Computed values

Within DD-RSH-CAM+SOC, YTaO4 in P2/c (using the LaTaO4 cell parameters) is found to have a computed minimum direct band gap of 7.246 eV. As measured, unstrained YTaO4 (C2/c) has an optical gap of 5.0 eV (single crystal, absorption edge from Tauc plots of polarized transmittance). RbMg4P2Sb in P4/mmm was studied in DFT-r2SCAN, where its E_f equals -0.69 eV atom⁻¹. Within sX-LDA, CaBa4Se3S2 in Cm (on the lattice of CaPb4Se3S2) is found to have a computed minimum direct band gap of 2.097 eV. FePdP in P4/nmm was studied in DFT-r2SCAN, where its cell parameter a equals 3.599 Å, its lattice parameter c equals 5.874 Å, its mass density equals 8.436 g cm⁻³ and its average distance from each atom to its closest neighbor equals 2.249 Å.